layered NbLiO$_2$, substitutional Ru on the Nb site (RuNb), substituted fraction x = 1/8 / r2SCAN-L (remark: doubtful: it includes the strain energy of another functional's geometry) / substitutional energy 5.19 eV
RhSbS (space group P213), (001) surface, 9.0 Å film / sX-LDA / calculated lowest direct band-gap energy E$_{dir}$ 0.619 eV
LaPd4Ag2 (space group I4/mmm), neutral La vacancy, 28-atom cell / r2SCAN meta-GGA / average outward displacement of the defect's nearest neighbors -0.362 angstrom / largest displacement magnitude among host-lattice atoms 0.362 angstrom
(110)-oriented tetragonal ZrSc$_4$ surface (space group I4/m), 5.1 Å thick / DFT (PBEsol) / work function 3.07 eV
trigonal AlCo$_2$Si$_2$ (space group P$\bar{3}$m1), substitutional Au on the Al site (AuAl), substituted fraction x = 1/6 / DFT (PBEsol) / N(E) within ~0.4 eV of E$_F$ 0.397 states/eV per atom
Hf2RuRh (space group Fm-3m), Ag substituting for Rh, 1 in 8 / SevenNet-l3i5 (machine-learned potential) / substitutional energy 2.40 eV
hexagonal AlB$_2$ (space group P6/mmm), substitutional Rh on the Al site (RhAl), substituted fraction x = 1/18 / BEEF-vdW (remark: doubtful) / substitutional energy 0.34 eV
(100)-oriented orthorhombic FeLuO$_3$ surface, 11.0 Å thick / DFT (PBEsol) (remark: doubtful: the reference from which the result counts may be unsound) / surface energy σ 1.15 J/m²
rhombohedral Sc$_2$Ge$_3$S$_3$Te$_3$ (space group R3m), substitutional Pb on the Sc site (PbSc) (3-fold site), substituted fraction x = 1/6 / r2SCAN+rVV10 / substitutional energy 2.78 eV
MnFe3Ni6 (space group P21/m) / r2SCAN meta-GGA / V/N 11.2 Å³/atom
tetragonal In$_2$Ca$_4$O (space group I4$_1$/amd), substitutional Mg on the Ca site (MgCa) (13-fold site), substituted fraction x = 1/16 / optB88-vdW (remark: doubtful: it includes the strain energy of another functional's geometry) / substitutional energy 0.83 eV
Ba2ZrTiO6 (space group Fm-3m), V substituting for Ti, 1 in 4 / WC / net spin magnetization integrated over the cell 1 μ_B / largest local magnetic moment (spin contribution) 0.826 μ_B
monoclinic Al$_7$Ag$_2$Y$_2$Sr (space group C2/m), neutral Sr interstitial ($\mathrm{Sr_{i}}$), 36-atom supercell / SOGGA / N(E) within ~0.4 eV of E$_F$ 0.370 states/eV per atom
monoclinic HgCd$_2$MgTe$_4$ (space group Pm), neutral Te vacancy (VTe) (next to 1 Cd, 1 Hg and 2 Mg), 32-atom supercell / DFT (PBEsol) / calculated largest spacing between adjacent energy levels near the Fermi level 0.891 eV / calculated HOMO-LUMO energy gap ΔE$_{HL}$ 0.891 eV
niggliite (SnPt), substitutional Fe on the Pt site (FePt), substituted fraction x = 1/16 / PET-OMat-S (machine-learned potential) / substitutional energy 1.49 eV
(110)-oriented cubic CoKRb$_2$H$_6$ surface (space group Fm$\bar{3}$m), 5.9 Å thick / r2SCAN+rVV10 (remark: doubtful: it includes the strain energy of another functional's geometry) / surface energy σ 0.48 J/m²
Ga5As4Sb (space group I-4) / PET-OMat-S+D3(BJ) (machine-learned potential) / V/N 24.0 Å³/atom
tetragonal Zn$_2$HgCdS$_4$ (space group I$\bar{4}$) / PET-OMAD-S (machine-learned potential) / Voigt–Reuss–Hill shear modulus 24.36 GPa / VRH Young's modulus 65.24 GPa / highest Gamma-point phonon wavenumber of the calculated cell 316.1 cm⁻¹ / mixing energy relative to HgZnS$_2$ and CdZnS$_2$ in the I$\bar{4}$2d structure 0.291 meV per atom / ν$_H$ 0.339 / polycrystalline P-wave velocity 4.291 km s⁻¹
KAuCdSe2 (space group P-1), neutral Se vacancy, 30-atom cell / HSE06 hybrid DFT / calculated largest spacing between adjacent energy levels near the Fermi level 2.380 eV / calculated HOMO-LUMO energy gap ΔE$_{HL}$ 2.380 eV
Ni4ZnO8 (space group R-3m), Cu substituting for Ni (site 1 of 2), 1 in 8 / r2SCAN meta-GGA (remark: not the ground state; doubtful) / N(E) within ~0.4 eV of E$_F$ 0.392 states/eV per atom / spin polarisation near the Fermi level 33.13 % / net spin magnetization integrated over the cell 0.903 μ_B / largest local magnetic moment (spin contribution) 1.648 μ_B
cubic IrNb$_3$ (space group Pm$\bar{3}$n), substitutional Ga on the Ir site (GaIr), dopant: Ga, 25% / PBEsol+DMFT / largest persistent d-electron local moment in the paramagnet 0.106 μ_B / largest instantaneous d-electron local moment 1.729 μ_B
tetragonal InPt$_2$Sc$_2$ (space group P4/mbm), neutral Pt vacancy (VPt), 30-atom supercell / r2SCAN meta-GGA / N(E) within ~0.4 eV of E$_F$ 0.621 states/eV per atom
cubic Pd$_2$Si (space group Fm$\bar{3}$m) / vdW-DF3-opt2 / N(E) within ~0.2 eV of E$_F$ 0.582 states/eV per atom / mean Fermi velocity ⟨v$_F$⟩ 5.530 10⁵ m/s
trigonal Na$_6$OTe$_2$ (space group P$\bar{3}$m1), neutral Na interstitial ($\mathrm{Na_{i}}$), 27-atom supercell / HSE06 hybrid DFT / calculated largest spacing between adjacent energy levels near the Fermi level 1.955 eV / calculated HOMO-LUMO energy gap ΔE$_{HL}$ 0.000 eV
orthorhombic HfCuScS$_4$ (space group Imma), substitutional As on the S site (AsS) (next to 1 Cu, 1 Hf and 2 Sc), substituted fraction x = 1/16 / r2SCAN meta-GGA / substitutional energy 2.80 eV
orthorhombic WTa$_5$ (space group Cmmm), neutral Ta on the W site (TaW), Ta-rich environment, 24 atoms per supercell / r2SCAN meta-GGA / defect formation enthalpy ΔH$_f$ 0.04 eV
NbNi (space group P4/mmm) / HSE12s / N(E) within ~0.2 eV of E$_F$ 0.750 states/eV per atom / mean Fermi velocity ⟨v$_F$⟩ 5.452 10⁵ m/s
Au4Ag5In (space group C2/m) / WC (remark: doubtful) / N(E) within ~0.2 eV of E$_F$ 0.246 states/eV per atom
(001)-oriented monoclinic Ru$_2$Si surface (space group C2/m), 5.4 Å thick / r2SCAN meta-GGA / N(E) within ~0.2 eV of E$_F$ 0.912 states/eV per atom
monoclinic Si$_5$Ge$_4$Sn (space group Cm), neutral Ge vacancy (VGe) (next to 1 Ge, 2 Si and 1 Sn), 30-atom cell, chemical potentials of the pure elements / r2SCAN meta-GGA / defect formation enthalpy ΔH$_f$ 2.22 eV
CaPbAg2Bi2 (space group Cm) / MACE-MPA-0 (machine-learned potential) / V/N 28.1 Å³/atom
monoclinic Al$_2$O$_3$ (space group C2/c) / DFT (PBEsol) / V/N 11.7 Å³/atom; vs measured: Al2O3 (R-3c): volume = 8.47 Å³/atom (diffraction)